First-principles data

Calculations on bcc antimony with revPBE yield a mean atomic volume of 27.6 Å³ per atom. In experiments on Sb (R-3m), the volume is 29.99 Å³/atom (78 K, diffraction).
Calculations on Cs<sub>2</sub>GeCl<sub>3</sub>I<sub>3</sub> (space group R3m) with DFT (PBEsol) yield a mean atomic volume of 36.7 Å³ per atom.